1. monoclinic (HClO)₂(Cl₂) (#14): r2SCAN+D4 volume 20 Å³ per atom
2. spinel Na₂WO₄: r2SCAN meta-GGA volume 13 Å³ per atom [experiment: volume 13.59 Å³/atom (298 K, diffraction)]